{"formula": "wurtzite SiGe", "sg": "P63mc", "xc": "HSE", "calculated smallest direct gap [eV]": 1.117}
{"formula": "beta-TaNO", "sg": "P21/c", "xc": "revTPSS", "calculated smallest direct gap [eV]": 2.140, "experiment": "smallest direct gap 2.67 eV (powder, optical)"}
{"formula": "CdBr2", "case": "ultrathin sheet", "xc": "HSE06@PBE", "calculated smallest direct gap [eV]": 4.289}
{"formula": "ZrNCl", "case": "sheet, -0.75% uniaxial strain in its plane, at right angles to a shortest lattice vector", "xc": "PBE0@PBE", "calculated smallest direct gap [eV]": 4.109}